Relaxed structures from a DFT study of C on Hf's site in HfSiO4 (I41/amd)

They can include metastable forms and reference structures, such as a clean host or a free molecule. Learned potentials proposed many of the starting structures, and made any amorphous part.

A periodic cell (CHf41O168Si42, charge +4), relaxed in r2SCAN with forces of up to 0.12 eV/Å left:
252
Lattice="-13.1625 0 5.9708 -6.5812 -13.1625 0 3.2906 3.2906 14.927" pbc="T T T"
O -4.73 -8.503 0.449
Si -3.368 -4.973 0.76
O -6.569 -12.571 1.109
O -6.214 -10.063 1.246
C -5.485 -9.015 1.364
O -9.854 -12.707 1.818
O -3.345 -6.213 1.829
O -3.317 -3.746 1.829
Hf -3.275 -1.629 2.223
Si -6.515 -11.505 2.293
O -5.401 -8.392 2.528
Si -6.602 -4.416 2.51
O -5.375 -1.682 2.63
O -1.206 -1.606 2.631
O -7.928 -8.194 2.757
O -11.933 -11.491 3.322
O -7.771 -11.402 3.273
O -7.838 -4.925 3.317
O -5.341 -4.907 3.292
Hf -9.869 -11.497 3.721
Hf -9.95 -4.928 3.74
Si -6.578 -1.625 3.732
Si -6.723 -8.239 3.752
Hf -3.244 -4.898 3.756
O -9.881 -2.871 4.143
O -3.274 -2.845 4.128
O -3.292 -0.415 4.121
O -9.928 -9.432 4.16
O -9.942 -6.989 4.167
O -3.269 -7.015 4.156
O -6.475 -6.994 4.741
O -6.58 -2.916 4.727
O -13.181 -9.424 4.828
O -6.538 -9.442 4.806
O -13.197 -7.014 4.837
O -6.577 -0.431 4.814
O -0.003 -0.4 4.795
Hf -13.148 -11.503 5.23
Si -9.866 -8.214 5.233
Hf -13.204 -4.938 5.244
Si -9.867 -1.655 5.223
Si -3.288 -1.625 5.211
Hf -6.559 -11.52 5.259
Hf -6.587 -4.965 5.309
O -17.658 -11.516 5.639
O -15.221 -11.51 5.644
O -11.078 -11.506 5.631
O -8.64 -11.505 5.608
O -8.67 -4.951 5.632
O -11.117 -4.927 5.645
O -4.498 -4.936 5.626
O -2.07 -4.925 5.631
O -11.07 -8.217 6.321
O -8.615 -8.204 6.27
O -4.489 -8.226 6.317
O -8.644 -1.655 6.293
O -11.087 -1.633 6.301
O -4.515 -1.646 6.279
O -2.075 -1.627 6.294
O -15.35 -8.249 6.368
Si -16.435 -11.516 6.721
Si -9.852 -11.503 6.701
Hf -13.092 -8.218 6.7
Hf -6.544 -8.246 6.739
Si -9.887 -4.934 6.715
Si -3.284 -4.932 6.718
Hf -13.158 -1.646 6.716
Hf -6.577 -1.619 6.729
O -13.152 -10.273 7.131
O -6.562 -10.308 7.129
O -6.58 -6.152 7.117
O -13.186 -6.149 7.135
O -13.187 -3.711 7.131
O -6.585 -3.719 7.109
O 0.011 0.43 7.127
O -6.571 0.45 7.124
O -16.465 -10.272 7.805
O -9.838 -10.285 7.781
O -9.873 -6.147 7.794
O -3.28 -6.147 7.799
O -9.88 -3.712 7.787
O -3.288 -3.713 7.788
O -9.851 0.443 7.809
O -3.275 0.442 7.777
Si -13.14 -11.497 8.206
Hf -9.817 -8.212 8.215
Hf -3.257 -8.229 8.219
Si -13.163 -4.928 8.213
Si -6.586 -4.929 8.201
Hf -9.867 -1.646 8.204
Hf -3.285 -1.63 8.185
Si 0.015 1.638 8.216
Hf -16.201 -8.21 8.352
O -14.266 -8.205 8.646
O -11.878 -8.209 8.62
O -7.758 -8.225 8.607
O -5.341 -8.228 8.621
O -1.218 -1.66 8.628
O -11.954 -1.602 8.601
O -7.793 -1.625 8.604
O -5.365 -1.619 8.601
O -18.475 -11.494 9.31
O -14.359 -11.482 9.284
O -11.926 -11.5 9.281
O -14.384 -4.944 9.287
O -11.948 -4.921 9.288
O -7.801 -4.929 9.273
O -5.368 -4.931 9.265
O -1.202 1.642 9.287
O 1.23 1.637 9.29
Hf -16.402 -11.545 9.727
Hf -9.852 -11.496 9.678
Si -13.04 -8.205 9.739
Si -6.554 -8.229 9.705
Hf -9.876 -4.926 9.693
Hf -3.303 -4.926 9.68
Si -0.009 -1.659 9.718
Si -13.16 -1.624 9.698
Si -6.579 -1.622 9.685
O -16.408 -9.422 10.127
O -9.839 -9.422 10.112
O -9.841 -6.992 10.114
O -3.263 -7.005 10.131
O -9.884 -2.853 10.103
O -3.315 -2.856 10.091
O -9.872 -0.428 10.115
O -3.276 -0.408 10.095
O -13.109 -9.426 10.793
O -6.579 -9.447 10.778
O -13.111 -6.986 10.795
O -6.565 -7.008 10.776
O -13.165 -2.844 10.772
O -6.581 -2.84 10.756
O -6.59 -0.406 10.767
O -0.019 -0.445 10.803
Hf -6.597 -4.927 11.144
Si -3.308 -1.634 11.144
Hf -13.137 -11.495 11.194
Si -3.272 -8.261 11.161
Si -16.428 -8.222 11.236
Si -9.841 -8.205 11.194
Hf -13.145 -4.917 11.212
Si -9.89 -1.646 11.193
Hf 0.01 1.646 11.184
O -17.644 -11.516 11.61
O -15.213 -11.52 11.605
O -11.082 -4.913 11.611
O -8.65 -4.916 11.599
O -4.536 -4.939 11.572
O 2.073 1.622 11.608
O -4.493 1.689 11.595
O -2.057 1.682 11.598
O -2.106 -4.861 11.652
O -4.497 -8.321 12.229
O -4.521 -1.589 12.24
O -15.205 -8.213 12.289
O -11.056 -8.198 12.279
O -8.629 -8.204 12.278
O -2.121 -1.665 12.278
O -11.098 -1.642 12.281
O -8.668 -1.635 12.266
Hf -13.13 -8.211 12.71
Hf -6.563 -8.23 12.676
Si -3.352 -5.092 12.655
Si -9.861 -4.908 12.681
Hf -0.013 -1.651 12.699
Hf -13.167 -1.646 12.699
Hf -6.627 -1.611 12.651
Si -9.848 1.645 12.691
Si -3.276 1.739 12.653
O -6.597 -3.676 13.048
O -13.144 -10.288 13.104
O -6.566 -10.307 13.1
O -13.157 -6.139 13.112
O -6.564 -6.131 13.077
O -13.166 -3.713 13.105
O -6.555 0.438 13.098
O -0.04 0.403 13.122
O -3.301 -6.324 13.616
O -3.285 0.512 13.74
O -16.429 -10.298 13.757
O -9.854 -10.247 13.772
O -9.846 -6.117 13.772
O -3.601 -3.761 13.793
O -9.845 -3.705 13.777
O -9.853 0.429 13.77
Hf -3.343 -1.454 14.027
Hf -3.268 -8.288 14.056
Si -6.624 -4.886 14.091
Hf -9.841 -8.167 14.171
Si -13.164 -4.926 14.19
Hf -9.879 -1.635 14.189
Si -0.002 1.641 14.178
Si -6.568 1.656 14.177
O -14.35 -8.223 14.602
O -11.914 -8.203 14.601
O -7.763 -8.206 14.586
O -5.312 -8.177 14.597
O -11.949 -1.658 14.614
O -5.325 -1.67 14.61
O -7.781 -1.637 14.578
O -1.36 -1.725 14.668
O -3.999 -4.184 15.125
O -5.309 -4.825 15.17
O -5.34 1.648 15.249
O -14.376 -4.93 15.285
O -11.948 -4.923 15.275
O -7.714 -4.936 15.274
O -7.778 1.643 15.263
O 1.214 1.645 15.264
O -1.223 1.651 15.259
Si -13.134 -8.222 15.678
Si -6.544 -8.194 15.664
Hf -9.884 -4.913 15.666
Si -6.575 -1.647 15.669
Hf -9.863 1.637 15.662
Hf -3.287 1.762 15.658
O -16.434 -9.458 16.046
O -3.329 -0.495 16.008
O -9.852 -9.408 16.098
O -9.859 -6.977 16.09
O -9.88 -2.863 16.095
O -9.884 -0.436 16.093
O -13.113 -9.449 16.748
O -6.549 -6.969 16.74
O -6.576 -0.429 16.749
O -13.159 -7.012 16.77
O -13.178 -2.868 16.799
O -6.593 -2.856 16.76
Si -9.859 -8.183 17.174
Hf -13.201 -4.948 17.166
Hf -6.62 -4.913 17.23
Si -9.904 -1.648 17.172
Hf -6.595 1.641 17.157
O -11.148 -4.917 17.613
O -8.702 -4.918 17.578
O -8.655 1.627 17.578
O -4.49 1.605 17.559
O -15.211 -8.33 18.205
O -11.073 -8.21 18.252
O -11.121 -1.665 18.26
O -8.696 -1.644 18.262
Hf -13.143 -8.267 18.654
Si -9.913 -4.924 18.664
Si -9.875 1.607 18.652
O -13.224 -6.194 19.1
O -6.561 2.846 19.063
O -13.331 -3.744 19.199
O -9.888 0.406 19.748
O -9.869 2.816 19.744
Si -13.202 -5.012 20.168
O -12.033 -1.67 20.564

A periodic cell (CHf41O168Si42, charge -2), relaxed in r2SCAN with forces of up to 0.13 eV/Å left:
252
Lattice="-13.1625 0 5.9708 -6.5812 -13.1625 0 3.2906 3.2906 14.927" pbc="T T T"
O -4.363 -8.3 0.374
Si -3.281 -4.93 0.757
O -6.58 -10.326 0.963
O -6.58 -12.711 1.147
O -9.856 -12.745 1.816
O -3.276 -6.13 1.849
O -3.284 -3.705 1.831
Si -6.58 -11.485 2.215
Si -6.582 -4.896 2.25
Hf -3.299 -1.645 2.251
O -5.355 -1.595 2.679
O -1.211 -1.637 2.653
O -7.922 -8.266 2.885
O -5.234 -8.262 2.886
O -11.95 -11.541 3.322
O -7.798 -11.442 3.269
O -7.795 -4.912 3.355
O -5.368 -4.909 3.356
Hf -9.886 -11.494 3.725
Si -6.579 -8.216 3.724
Hf -9.865 -4.956 3.739
Hf -3.303 -4.947 3.747
Si -6.581 -1.629 3.744
O -9.943 -9.474 4.192
O -9.925 -6.983 4.194
O -3.234 -6.976 4.196
O -9.872 -2.861 4.15
O -3.286 -2.852 4.153
O -3.272 -0.419 4.152
O -13.111 -9.461 4.798
O -13.101 -7.014 4.799
O -6.58 -7 4.85
O -6.581 -2.845 4.827
O -6.583 -0.42 4.834
O -0.002 -0.396 4.796
O -6.577 -9.434 4.861
Hf -13.153 -11.511 5.234
Hf -6.582 -11.469 5.23
Si -9.88 -8.229 5.225
Hf -13.158 -4.972 5.227
Hf -6.58 -4.946 5.23
Si -9.877 -1.649 5.23
Si -3.286 -1.636 5.231
O -17.677 -11.528 5.632
O -15.238 -11.525 5.633
O -11.088 -11.545 5.65
O -8.649 -11.519 5.631
O -11.092 -4.914 5.655
O -8.654 -4.927 5.662
O -4.507 -4.919 5.663
O -2.071 -4.906 5.665
O -15.111 -8.207 6.225
O -11.076 -8.229 6.339
O -8.66 -8.228 6.31
O -4.494 -8.228 6.31
O -11.098 -1.652 6.308
O -8.662 -1.647 6.312
O -4.502 -1.639 6.314
O -2.071 -1.641 6.314
Si -16.453 -11.524 6.714
Si -9.863 -11.523 6.716
Hf -13.148 -8.231 6.733
Hf -6.583 -8.218 6.696
Si -9.874 -4.933 6.729
Si -3.291 -4.924 6.738
Hf -13.164 -1.684 6.741
Hf -6.579 -1.651 6.722
O -13.15 -10.314 7.135
O -6.582 -10.303 7.144
O -13.147 -6.151 7.141
O -6.584 0.42 7.145
O -0.001 0.431 7.135
O -6.574 -6.151 7.159
O -13.165 -3.72 7.151
O -6.576 -3.714 7.152
O -16.414 -10.329 7.81
O -9.864 -10.311 7.801
O -9.875 -6.148 7.81
O -3.291 -6.146 7.812
O -9.876 -3.717 7.812
O -3.294 -3.715 7.827
O -9.879 0.414 7.785
O -3.278 0.424 7.797
Si -13.156 -11.524 8.218
Hf -16.55 -8.223 8.166
Hf -9.876 -8.23 8.206
Hf -3.296 -8.228 8.193
Si -13.165 -4.942 8.223
Si -6.576 -4.932 8.229
Hf -9.867 -1.645 8.218
Hf -3.291 -1.648 8.232
Si -0.001 1.643 8.218
O -14.384 -8.228 8.608
O -7.803 -8.233 8.625
O -5.363 -8.237 8.625
O -7.799 -1.652 8.629
O -11.949 -1.64 8.627
O -5.364 -1.645 8.633
O -1.218 -1.647 8.633
O -11.943 -8.231 8.652
O -18.521 -11.444 9.237
O -14.369 -11.528 9.299
O -11.939 -11.52 9.296
O -14.375 -4.924 9.308
O -11.947 -4.934 9.299
O -7.798 -4.933 9.304
O -5.362 -4.933 9.318
O -1.215 1.638 9.299
O 1.217 1.645 9.294
Hf -16.434 -11.491 9.696
Si -13.19 -8.228 9.701
Si -6.584 -8.235 9.697
Hf -9.874 -4.939 9.711
Hf -3.293 -4.948 9.743
Si -13.163 -1.628 9.712
Si -6.582 -1.647 9.711
Si 0.001 -1.649 9.711
Hf -3.289 1.634 9.711
O -9.872 -9.453 10.12
O -9.874 -7.013 10.122
O -3.294 -7.029 10.101
O -9.877 -2.857 10.123
O -9.875 -0.423 10.111
O -3.29 -0.439 10.099
O -16.378 -9.471 10.161
O -3.291 -2.879 10.167
O -13.177 -9.444 10.789
O -6.582 -9.449 10.784
O -13.178 -7.011 10.79
O -6.584 -7.021 10.779
O -6.579 -2.867 10.784
O -13.161 -2.843 10.793
O -6.605 -0.424 10.778
O 0.025 -0.425 10.777
Si -16.44 -8.224 11.191
Si -9.883 -8.234 11.193
Si -3.293 -8.236 11.176
Hf -13.176 -4.934 11.204
Hf -6.585 -4.941 11.218
Si -9.872 -1.635 11.198
Si -3.29 -1.631 11.224
Hf -6.58 1.642 11.205
Hf -0.005 1.635 11.202
O -17.674 -11.525 11.598
O -15.234 -11.538 11.618
O -11.105 -4.937 11.602
O -8.675 -4.936 11.613
O -4.505 1.63 11.616
O -2.075 1.631 11.618
O 2.076 1.625 11.61
O -4.506 -5.046 11.661
O -2.077 -5.047 11.659
O -4.543 -1.564 12.241
O -2.039 -1.563 12.242
O -15.236 -8.224 12.299
O -11.099 -8.233 12.271
O -8.665 -8.232 12.272
O -4.499 -8.233 12.275
O -11.097 -1.627 12.268
O -8.66 -1.642 12.28
Hf -13.172 -8.225 12.689
Hf -6.605 -8.222 12.678
Si -9.897 -4.938 12.692
Si -3.29 -4.879 12.743
Hf -0.019 -1.652 12.702
Hf -13.164 -1.638 12.698
Hf -6.561 -1.647 12.698
Si -9.879 1.638 12.683
Si -3.292 1.623 12.706
O -13.163 -10.298 13.106
O -6.574 -10.298 13.103
O -6.633 -6.163 13.081
O -13.175 -6.15 13.115
O -13.168 -3.715 13.116
O -6.592 -3.731 13.085
O -6.595 0.438 13.103
O 0.021 0.438 13.102
O -3.289 -3.542 13.542
O -16.46 -10.309 13.763
O -9.874 -10.291 13.754
O -9.92 -6.165 13.753
O -9.931 -3.71 13.751
O -9.886 0.425 13.768
O -3.29 0.435 13.807
O -3.291 -6.128 13.924
Hf -3.292 -8.366 14.111
Hf -9.88 -8.224 14.182
Si -13.178 -4.933 14.197
Si -6.645 -4.947 14.183
Hf -9.873 -1.657 14.182
Si -6.585 1.649 14.187
Si 0.008 1.648 14.186
Hf -3.29 -1.712 14.285
O -14.385 -8.235 14.602
O -11.953 -8.235 14.595
O -7.795 -8.234 14.584
O -5.358 -8.238 14.584
O -11.952 -1.644 14.592
O -7.816 -1.65 14.608
O -5.397 -1.612 14.582
O -1.183 -1.608 14.586
O -7.926 -4.913 15.171
C -3.29 -5.735 15.335
O -5.509 -5.008 15.296
O -14.395 -4.935 15.281
O -11.967 -4.94 15.279
O -7.806 1.646 15.26
O 1.232 1.646 15.258
O -5.373 1.663 15.27
O -1.204 1.661 15.267
Si -13.168 -8.234 15.676
Si -6.581 -8.234 15.668
Hf -9.882 -4.935 15.69
Si -6.589 -1.643 15.68
Hf -9.873 1.633 15.665
Hf -3.289 1.653 15.672
O -16.454 -9.463 16.09
O -9.871 -9.434 16.079
O -9.883 -7.014 16.087
O -9.894 -2.856 16.086
O -3.289 -2.722 16.054
O -9.88 -0.429 16.091
O -3.291 -0.303 16.193
O -13.173 -9.445 16.762
O -13.164 -7.019 16.755
O -6.618 -7.038 16.762
O -13.168 -2.868 16.754
O -6.595 -2.844 16.77
O -6.581 -0.418 16.754
Hf -6.479 -4.935 17.121
Si -9.871 -8.227 17.165
Hf -13.157 -4.942 17.194
Si -9.878 -1.648 17.172
Hf -6.57 1.637 17.173
O -8.639 -4.941 17.549
O -11.077 -4.94 17.6
O -8.652 1.619 17.581
O -4.517 1.696 17.608
O -15.25 -8.231 18.247
O -11.086 -8.235 18.245
O -8.658 -1.633 18.246
O -11.092 -1.654 18.253
Si -9.869 1.58 18.648
Hf -13.144 -8.222 18.656
Si -9.826 -4.946 18.651
O -13.116 -6.165 19.059
O -13.157 -3.731 19.062
O -6.6 2.864 19.085
O -9.872 0.394 19.749
O -9.868 2.801 19.731
Si -13.099 -4.949 20.158
O -11.927 -1.654 20.583

A periodic cell (CHf41O168Si42, charge -4), relaxed in r2SCAN with forces of up to 0.13 eV/Å left:
252
Lattice="-13.1625 0 5.9708 -6.5812 -13.1625 0 3.2906 3.2906 14.927" pbc="T T T"
O -4.392 -8.229 0.28
Si -3.289 -4.944 0.751
O -6.586 -10.464 1.091
O -6.584 -12.884 1.28
O -9.87 -12.75 1.828
O -3.284 -6.16 1.834
O -3.303 -3.728 1.836
Si -6.583 -11.565 2.231
Si -6.577 -4.885 2.239
Hf -3.293 -1.647 2.248
O -1.228 -1.71 2.677
O -5.351 -1.583 2.682
O -5.217 -8.221 2.841
O -7.918 -8.225 2.9
O -11.955 -11.531 3.321
O -7.792 -11.53 3.342
O -7.788 -4.921 3.347
O -5.361 -4.924 3.348
Hf -9.868 -11.497 3.729
Si -6.557 -8.223 3.699
Hf -9.863 -4.959 3.734
Si -6.58 -1.627 3.74
Hf -3.299 -4.939 3.756
O -9.87 -2.868 4.149
O -9.931 -9.48 4.194
O -9.931 -6.974 4.197
O -3.207 -6.992 4.194
O -3.297 -2.864 4.159
O -3.276 -0.427 4.155
O -13.129 -9.44 4.8
O -6.545 -9.44 4.835
O -13.127 -7.011 4.805
O -6.547 -7.01 4.84
O -6.577 -2.85 4.814
O -6.584 -0.422 4.835
O -0.003 -0.439 4.81
Hf -13.161 -11.51 5.222
Hf -6.584 -11.493 5.21
Si -9.873 -8.228 5.211
Hf -6.57 -4.955 5.223
Hf -13.158 -4.942 5.222
Si -9.87 -1.657 5.229
Si -3.288 -1.642 5.232
O -17.644 -11.516 5.612
O -11.096 -11.539 5.646
O -8.653 -11.518 5.647
O -15.221 -11.511 5.656
O -11.09 -4.913 5.655
O -8.648 -4.929 5.655
O -4.492 -4.934 5.661
O -2.064 -4.917 5.666
O -15.175 -8.227 6.285
O -11.074 -8.228 6.327
O -8.653 -8.227 6.296
O -4.483 -8.226 6.316
O -11.079 -1.669 6.315
O -8.652 -1.647 6.305
O -4.505 -1.639 6.309
O -2.07 -1.645 6.308
Si -16.455 -11.508 6.716
Si -9.875 -11.52 6.715
Hf -13.133 -8.228 6.724
Hf -6.571 -8.221 6.684
Si -9.868 -4.932 6.725
Hf -13.167 -1.664 6.714
Hf -6.577 -1.651 6.72
Si -3.281 -4.931 6.758
O -13.147 -10.302 7.132
O -6.586 -10.296 7.134
O -13.148 -6.164 7.144
O -6.57 -6.15 7.14
O -13.16 -3.739 7.134
O -6.568 -3.717 7.134
O -6.587 0.426 7.142
O 0.007 0.432 7.127
O -16.455 -10.294 7.8
O -9.874 -10.303 7.796
O -9.871 -6.152 7.8
O -3.28 -6.159 7.815
O -9.862 -3.718 7.807
O -3.288 -3.702 7.815
O -9.881 0.432 7.793
O -3.294 0.427 7.789
Si -13.165 -11.517 8.212
Si -6.582 -11.514 8.206
Hf -9.857 -8.224 8.199
Hf -3.287 -8.213 8.237
Si -13.154 -4.946 8.22
Si -6.571 -4.933 8.218
Hf -3.289 -1.655 8.235
Hf -9.876 -1.649 8.211
Hf -16.498 -8.224 8.275
O -14.361 -8.232 8.621
O -11.93 -8.232 8.64
O -7.799 -8.212 8.608
O -5.365 -8.24 8.62
O -11.933 -1.703 8.65
O -7.803 -1.658 8.615
O -5.371 -1.63 8.625
O -1.207 -1.631 8.618
O -18.528 -11.532 9.307
O -14.385 -11.502 9.284
O -11.949 -11.513 9.291
O -14.373 -4.936 9.3
O -11.937 -4.939 9.296
O -7.792 -4.932 9.282
O -5.349 -4.93 9.285
O -1.22 1.634 9.279
O 1.216 1.656 9.284
Hf -16.465 -11.507 9.704
Si -13.159 -8.23 9.706
Si -6.587 -8.229 9.692
Hf -9.835 -4.937 9.72
Si -13.164 -1.662 9.708
Si -6.591 -1.64 9.701
Si 0.008 -1.628 9.697
Hf -3.288 1.638 9.7
Hf -3.302 -4.934 9.855
O -9.861 -9.445 10.114
O -9.864 -7.013 10.114
O -3.291 -7.042 10.136
O -9.86 -2.856 10.122
O -3.289 -2.823 10.136
O -9.865 -0.426 10.111
O -3.273 -0.412 10.078
O -16.377 -9.457 10.162
O -6.649 -9.462 10.747
O -6.649 -0.404 10.749
O -13.159 -9.444 10.788
O -13.158 -7.012 10.786
O -6.569 -7.018 10.772
O -13.16 -2.87 10.8
O -6.572 -2.848 10.779
O 0.036 -0.405 10.764
Si -3.301 -8.268 11.214
Si -16.424 -8.225 11.22
Si -9.863 -8.229 11.193
Hf -13.16 -4.938 11.204
Hf -6.452 -4.935 11.228
Si -9.865 -1.637 11.197
Si -3.3 -1.599 11.217
Hf -6.586 1.641 11.199
Hf -0.004 1.658 11.196
O -17.668 -11.524 11.609
O -15.237 -11.526 11.61
O -11.089 -4.934 11.602
O -8.652 -4.934 11.606
O -4.455 -4.933 11.602
O -2.025 -4.933 11.62
O -4.511 1.644 11.611
O -2.083 1.631 11.607
O 2.075 1.656 11.611
O -4.579 -8.454 12.179
O -2.035 -1.512 12.22
O -4.58 -1.411 12.179
O -15.214 -8.227 12.304
O -11.09 -8.226 12.259
O -8.655 -8.221 12.275
O -11.091 -1.632 12.264
O -8.657 -1.633 12.28
Hf -13.155 -8.225 12.696
Hf -6.56 -8.221 12.676
Si -9.866 -4.932 12.682
Hf -13.162 -1.638 12.687
Hf -6.559 -1.645 12.682
Hf -0.022 -1.623 12.682
Si -9.872 1.643 12.687
Si -3.295 1.636 12.697
Si -3.067 -4.933 12.985
O -13.161 -10.294 13.107
O -6.619 -10.31 13.092
O -6.585 -6.154 13.083
O -13.16 -6.148 13.107
O -13.158 -3.714 13.11
O -6.585 -3.712 13.085
O -6.616 0.446 13.091
O 0.019 0.437 13.102
O -3.494 -6.476 13.336
O -3.494 -3.388 13.333
O -9.877 -10.278 13.744
O -9.916 -6.157 13.749
O -9.915 -3.703 13.746
O -16.449 -10.301 13.757
O -9.877 0.43 13.769
O -3.288 0.456 13.807
Hf -9.865 -8.213 14.174
Hf -3.324 -8.173 14.24
Si -13.17 -4.931 14.188
Si -6.603 -4.934 14.181
Hf -3.319 -1.695 14.246
Hf -9.868 -1.65 14.181
Si -6.589 1.647 14.182
Si -0.005 1.65 14.184
O -5.411 -8.293 14.571
O -14.366 -8.232 14.599
O -11.942 -8.227 14.585
O -7.822 -8.221 14.608
O -11.944 -1.633 14.583
O -7.822 -1.643 14.61
O -5.409 -1.575 14.573
O -1.187 -1.643 14.572
C -2.378 -4.932 14.744
O -7.912 -4.931 15.152
O -14.381 -4.932 15.267
O -11.951 -4.932 15.261
O -5.484 -4.936 15.303
O -7.804 1.646 15.261
O 1.209 1.628 15.265
O -5.374 1.654 15.261
O -1.215 1.659 15.268
Si -13.151 -8.234 15.674
Si -6.595 -8.239 15.675
Hf -9.861 -4.93 15.68
Si -6.594 -1.631 15.676
Hf -9.874 1.656 15.674
Hf -3.293 1.666 15.671
O -16.431 -9.458 16.05
O -3.29 -2.694 16.023
O -9.881 -9.427 16.081
O -9.893 -7.006 16.091
O -9.892 -2.847 16.085
O -9.879 -0.418 16.093
O -3.289 -0.273 16.218
O -13.129 -9.456 16.741
O -13.15 -7.018 16.744
O -13.156 -2.844 16.74
O -6.602 -7.041 16.769
O -6.598 -2.828 16.77
O -6.585 -0.409 16.753
Hf -13.174 -4.932 17.14
Hf -6.439 -4.935 17.082
Si -9.88 -8.221 17.169
Si -9.878 -1.636 17.17
Hf -6.578 1.643 17.175
O -8.626 -4.931 17.545
O -11.07 -4.928 17.588
O -8.657 1.652 17.588
O -4.518 1.704 17.606
O -15.199 -8.352 18.19
O -8.66 -1.634 18.247
O -11.092 -8.233 18.253
O -11.092 -1.64 18.251
Si -9.821 -4.933 18.637
Hf -13.189 -8.245 18.652
Si -9.874 1.657 18.671
O -13.096 -6.167 19.044
O -13.097 -3.702 19.045
O -6.578 2.852 19.082
O -9.875 0.411 19.724
O -9.869 2.838 19.779
Si -13.018 -4.935 20.074
O -11.927 -1.651 20.587
